First-principles data

BaPb2I6 (space group R-3m) was studied in optB88-vdW, where its volume equals 45.9 Å³/atom.
AuInSTe (space group Cc) was studied in DFT-HSE06 (remark: doubtful: two programs disagree under PBEsol), where its volume equals 30.7 Å³/atom.
HfMoS$_{3}$Te (space group P3m1) was studied in rVV10, where its volume equals 22.6 Å³/atom.
CaAg$_{3}$Ga$_{2}$ (space group P6/mmm) was studied in DFT-PBEsol, where its volume equals 19.3 Å³/atom.
Within PET-OMat-S (machine-learned potential), LuRuIrGa$_{2}$ (space group I$\bar{4}$m2) is found to have a volume of 17.9 Å³/atom.
ordered CdS$_{0.5}$Se$_{0.25}$Te$_{0.25}$ (space group I$\bar{4}$) was studied in Stillinger-Weber (force field), where its volume equals 27.6 Å³/atom.
Within DFT-r2SCAN, Ba$_{3}$W$_{2}$O$_{9}$ (space group R$\bar{3}$m) is found to have a volume of 14.2 Å³/atom. In the lab, Ba3W2O9 (R-3c) shows a volume of 14.77 Å³/atom (diffraction).
Within SevenNet-0+D3(BJ) (machine-learned potential), ordered In$_{0.5}$Ga$_{0.5}$Se$_{0.75}$Te$_{0.25}$ (space group Cm) (+2% biaxial strain in the (100) plane) is found to have a volume of 29.2 Å³/atom.
Within MACE-MPA-0 (machine-learned potential), K$_{3}$Ta$_{2}$BiO$_{9}$ (space group P$\bar{3}$m1) is found to have a volume of 13.8 Å³/atom.
Sc$_{4}$YN$_{5}$ (space group I4/m) was studied in GAM, where its volume equals 12.4 Å³/atom.
Sc$_{3}$AlC (space group P6$_{3}$/mmc) was studied in HSE12, where its volume equals 18.8 Å³/atom.
MgPd$_{2}$Al (space group Fm$\bar{3}$m) was studied in PET-OMat-S (machine-learned potential), where its volume equals 15.2 Å³/atom.
Within PET-MAD-S 1.6 (machine-learned potential), ordered In$_{0.5}$Al$_{0.5}$N (space group P$\bar{4}$m2) (at 1.5 GPa) is found to have a volume of 12.7 Å³/atom.
RhSn$_{2}$ (space group I4/mcm) (+3% biaxial strain in the (110) plane) was studied in MS-B86bl, where its volume equals 20.3 Å³/atom. In the lab, unstrained RhSn2 (I4/mcm) shows a volume of 19.37 Å³/atom (diffraction).
ordered MoGe$_{0.5}$Sn$_{0.5}$ (space group R$\bar{3}$m) was studied in rev-vdW-DF2, where its volume equals 22.6 Å³/atom.
Within DFT-PBEsol, cubic BaFeO$_{3}$ (space group Pm$\bar{3}$m) (-1.2% biaxial strain in the (111) plane) is found to have a volume of 11.5 Å³/atom. In experiments on unstrained BaFeO3 (R3m), the volume is 13.08 Å³/atom (293 K, diffraction).
Within r²SCAN+D3(BJ)-ATM, ordered In$_{0.75}$Al$_{0.25}$Sb (space group Amm2) is found to have a volume of 33.2 Å³/atom.
Within optPBE-vdW, NbWSSe3 (space group P3m1) is found to have a volume of 21.7 Å³/atom.
Within optB86b-vdW, scheelite-type lutetium vanadate is found to have a volume of 11.4 Å³/atom. As measured, LuVO4 (I41/amd) has a volume of 12.80 Å³/atom (298 K, diffraction).
Within rev-vdW-DF2, rhombohedral graphite (carbon) (space group R$\bar{3}$m) is found to have a volume of 8.7 Å³/atom. Measurements on it find a volume of 8.74 Å³/atom (diffraction).
LaAuGe$_{2}$ (space group R$\bar{3}$m) was studied in PET-OMat-S (machine-learned potential), where its volume equals 22.3 Å³/atom.
MoO2I2 (space group C2/c) was studied in r²SCAN+rVV10, where its volume equals 24.7 Å³/atom.
BeZnS$_{2}$ (space group Cm) was studied in DFT-PBEsol, where its volume equals 16.5 Å³/atom.
Within DFT-r2SCAN, Ca$_{2}$BeN$_{2}$ (space group I4/mmm) is found to have a volume of 14.5 Å³/atom.
Within HSE12, Cu6BSn2 (space group Fm-3m) is found to have a volume of 14.0 Å³/atom.
Within PET-OMat-S (machine-learned potential), CrFeCoSi (space group F-43m) is found to have a volume of 11.3 Å³/atom.
Within PET-OMAD-S (machine-learned potential), ScRhTe (space group F$\bar{4}$3m) is found to have a volume of 20.2 Å³/atom.
Within DFT-PBEsol, Al$_{5}$N$_{2}$P$_{2}$Sb (space group R3m) (+0.75% uniaxial strain along [11-20]) is found to have a volume of 17.2 Å³/atom.
Within GAM, tetragonal barium dioxide (space group I4/mmm) (-3% uniaxial strain along [100]) is found to have a volume of 17.2 Å³/atom. Experimentally, unstrained BaO2 (I4/mmm) has a volume of 16.33 Å³/atom (diffraction).
ReIr$_{5}$ (space group Cmmm) (+1.5% biaxial strain in the (001) plane) was studied in r²SCAN+SOC, where its volume equals 14.5 Å³/atom.
ZrPtGeSi (space group Pmn2$_{1}$) was studied in PET-OMat-S (machine-learned potential), where its volume equals 17.4 Å³/atom.
Within DFT-PBEsol, Hf$_{2}$GeN$_{4}$ (space group I$\bar{4}$2d) (-1.2% uniaxial strain along [001]) is found to have a volume of 12.5 Å³/atom.